First-principles data

Calculations on a sheet of Bi2Se3 with DFT (PBE) yield a formation enthalpy of -0.4 eV/atom.
Calculations on B1 zinc monoxide ((110) in-plane biaxial strain of -2%) with DFT (PBEsol) yield a calculated electronic band gap of 0.9 eV. In the lab, unstrained ZnO (P63mc) shows a band gap of 3.37 eV (powder, 10 K, photoluminescence).
With DFT (PBE), we obtain for a two-dimensional crystal of ScTeCl (in-plane uniaxial ε = +3.6%, ⊥ shortest lattice translation) an E_vac − E_CBM of 4.8 eV.
With DFT (PBE), we obtain for InAlB2N4 (space group Pm) (+2% biaxial strain in the (010) plane) a volume per atom of 11 A^3/atom.
With DFT (PBE), we obtain for GeSi2O6 (space group C2) ((100) in-plane biaxial strain of +1.5%) a lattice parameter along the a axis of 8.738 Å, a unit cell dimension b of 5.075 Å, a cell parameter along the c axis of 5.670 Å, a mass density of 2.969 g/cc, an avg. NN distance rNN of 1.657 Å and a min. O–1NN distance of 1.639 Å.
With DFT-LDA, we obtain for orthorhombic LaBCO a mean density of states in a window of roughly ±0.4 eV centred on EF of 0.457 states/eV per atom.
Calculations on Fe3Pd2 (space group P4/mmm) with DFT (PBE) yield a mass density of 9.389 g/cc, an avg. NN distance rNN of 2.618 Å, a lattice parameter along the a axis of 2.739 Å, a cell parameter along the c axis of 17.93 Å and an average Pd-site bond length (12 nearest neighbors) of 2.702 Å.
Calculations on MoW2S9 (space group Cmmm) with r2SCAN meta-GGA yield a volume per atom of 28 A^3/atom.